We ran PBE+D3 on fluorite cadmium difluoride (under biaxial strain of +2.4% in the (111) plane, other dimensions fixed) and found that its calculated lowest direct bandgap is 3.289 eV. Measurements on unstrained CdF2 (Fm-3m) find a smallest direct gap of 8.7 eV.